Computed values

* hawleyite (CdS), at 2 GPa: PET-OMAD-S (machine-learned potential) (remark: without LO-TO splitting) ω$_{max}$(Γ) 246 cm^-1; vs lab value: CdS (F-43m): highest zone-centre phonon 246 cm⁻¹ (film, 4.1 nm, 100 K, in situ resonant Raman)
* Föppl-structure LiO: HSE06@PBE theoretical E$_g$^dir 4.434 eV; vs lab value: optical gap 3.0 eV (powder, 295 K, UV/Vis diffuse reflectance)
* fluorite-type PtGa2 [Fm-3m], at 4 GPa: PBE near-Fermi-level density of states (DOS, window half-width ≈ 0.2 eV) 0.381 states/eV per atom, mean Fermi velocity ⟨v$_F$⟩ 10.57 10⁵ m/s
* In$_2$AlN$_3$ [P$\bar{3}$m1, No. 164], sheared by +1.5% between the [0001] and [11$\bar{2}$0] axes: PBEsol mean nearest-neighbour distance 2.187 Å, d$_{min}$(N–first shell) 2.112 Å, first-shell N bond distance (max.) 2.322 Å
* CuAl$_6$ [R$\bar{3}$, No. 148]: PBEsol resistivity ρ at 300 K 5.6 μΩ cm
* AgPdSn$_2$ [P$\bar{3}$m1, No. 164]: MACE-MPA-0 (machine-learned potential) stiffness matrix element C44 24.33 GPa, ν (Hill average) 0.386
* TaNbC$_2$ [P$\bar{3}$m1, No. 164]: PBEsol near-Fermi-level density of states (DOS, window half-width ≈ 0.2 eV) 0.445 states/eV per atom, mean Fermi velocity ⟨v$_F$⟩ 4.376 10⁵ m/s, Voigt–Reuss–Hill shear modulus 171.3 GPa, modulus of elasticity (Hill average) 432.4 GPa, stiffness matrix element C11 523.9 GPa, stiffness matrix element C12 146.1 GPa
* hexagonal diamond Si [P6$_3$/mmc, No. 194], +3% biaxial strain parallel to (10$\bar{1}$0): r2SCAN lattice constant c 6.526 Å, crystal density 2.212 g/cc, mean nearest-neighbour distance 2.361 Å, d$_{min}$(Si–first shell) 2.361 Å, first-shell Si bond distance (max.) 2.429 Å, (10$\bar{1}$0) out-of-plane strain -1.198 %; vs lab value: unstrained Si (α): density 2.33 g/cm³ (298 K); unstrained Si (δ, hP4, P63/mmc): a = 3.8, c = 6.28 Å (metastable, decompressed from β-Si)
* BaSrPd$_4$As$_4$ [Cmmm, No. 65]: PBE theoretical band gap 0.00 eV
* GaSbBP$_3$ [P3m1, No. 156]: PET-OMAD-S (machine-learned potential) cell volume per atom 19.2 Å^3/atom
* zinc-blende CdTe, (001) biaxial strain, ε$_∥$ = +3%, ε$_⊥$ = 0: Stillinger-Weber (force field) (remark: without LO-TO splitting) ω$_{max}$(Γ) 163 cm^-1; vs lab value: unstrained CdTe (F-43m): highest zone-centre phonon 141 cm⁻¹ (Raman scattering)
* GeSi3 [P3m1], -1% biaxial strain in the (0001) plane: PBEsol stiffness matrix element C33 208.1 GPa, stiffness matrix element C44 45.99 GPa, strain energy 2.831 meV/atom, half-trace of the in-plane stress tensor (compression negative) -2.227 GPa, ν (Hill average) 0.237, longitudinal sound velocity v$_l$ (polycrystalline) 7.338 km/s
* TaCo2Al [P4/mmm]: MACE-MPA-0 (machine-learned potential) (remark: doubtful: it relaxed to a cell whose proportions differ from the given one's by over 8%) Voigt–Reuss–Hill shear modulus 68.87 GPa, modulus of elasticity (Hill average) 186.0 GPa, stiffness matrix element C11 293.5 GPa, stiffness matrix element C12 140.5 GPa, stiffness matrix element C13 183.7 GPa, stiffness matrix element C33 258.6 GPa
* NiAs-type TiS: PBEsol cell volume per atom 14.3 Å^3/atom; vs lab value: volume 15.18 Å³/atom (diffraction)
* NbGe$_3$ [I4/mmm, No. 139]: WC near-Fermi-level density of states (DOS, window half-width ≈ 0.2 eV) 0.758 states/eV per atom, mean Fermi velocity ⟨v$_F$⟩ 4.858 10⁵ m/s
* Sc3AgN (scandium silver nitride) [Pm-3m]: r2SCAN E$_f$ -1.01 eV/atom
* IrRhAl$_2$ [P4/mmm, No. 123]: PBEsol B$_0$ 229 GPa
* Ta [Im-3m], -0.5% biaxial strain in the (001) plane: PBE basal-plane ρλ 4.226 10⁻¹⁶ Ω m², c-axis resistivity scaling figure of merit (ρ$_{0λ}$) 4.366 10⁻¹⁶ Ω m², strain energy 0.586 meV/atom, half-trace of the in-plane stress tensor (compression negative) -1.061 GPa
* IrCu2 [I4/mmm]: LDA near-Fermi-level density of states (DOS, window half-width ≈ 0.2 eV) 0.879 states/eV per atom, mean Fermi velocity ⟨v$_F$⟩ 3.798 10⁵ m/s
* antifluorite K$_2$O: PBE cell volume per atom 22.7 Å^3/atom; vs lab value: volume 22.22 Å³/atom (diffraction)
* Ti$_2$CuAl [P4/mmm, No. 123]: PBEsol θ$_D$^el 474.0 K
* AuCuSn$_2$ [P$\bar{3}$m1, No. 164]: PBE cell volume per atom 21.5 Å^3/atom
* AgAl [R-3m]: LDA near-Fermi-level density of states (DOS, window half-width ≈ 0.2 eV) 0.275 states/eV per atom
* orthorhombic CaCl$_2$ [Pnnm, No. 58]: GW (G0W0 from PBE) theoretical E$_g$^dir 8.641 eV; vs lab value: band gap 10.5 eV (single crystal, XPS and quantum yield)
* zinc-blende ZnS [F$\bar{4}$3m, No. 216], -3% biaxial strain parallel to (001): optB88-vdW theoretical band gap 1.99 eV; vs lab value: unstrained ZnS (β, F-43m): band gap 3.54 eV (300 K)
* Na3YLu2S6 [C2/m]: LDA (remark: doubtful) electron band mass 0.47 m_0
* hcp Zn [P63/mmc], +2.4% biaxial strain in the (0001) plane, other dimensions held: r2SCAN resistivity ρ at 300 K 8.3 μΩ cm; vs lab value: unstrained Zn (hexagonal, P63/mmc): resistivity 5.99 μΩ cm (300 K)
* Mg$_4$PbGe [P4/mmm, No. 123]: PET-OMAD-S (machine-learned potential) cell volume per atom 23.9 Å^3/atom
* face-centered cubic Ag, +0.75% biaxial strain parallel to (001): PBEsol first-shell Ag bond distance (max.) 2.887 Å
* 2H-SiC [P63mc], +0.5% biaxial strain in the (10-10) plane: PET-OMat-S+D3(BJ) (machine-learned potential) strain energy 0.886 meV/atom, half-trace of the in-plane stress tensor (compression negative) 2.721 GPa
* cubic ZrC, at 6 GPa: PBEsol cell parameter a 4.634 Å, crystal density 6.891 g/cc, mean nearest-neighbour distance 2.317 Å, d$_{min}$(C–first shell) 2.317 Å, first-shell C bond distance (max.) 2.317 Å, change in cell volume -2.390 %; vs lab value: ZrC (B1 (NaCl), Fm-3m) at ambient pressure: a = 4.698 Å (MC_x); ZrC (Fm-3m) at ambient pressure: density 6.7 g/cm³ (theoretical density)
* 1T-SnS$_2$, +2% biaxial strain parallel to (0001): PBE+D3 directional harmonic mean hole mass ⟨1/m$_h$*⟩⁻¹ 0.347 m_0, strain energy 7.610 meV/atom, half-trace of the in-plane stress tensor (compression negative) 2.536 GPa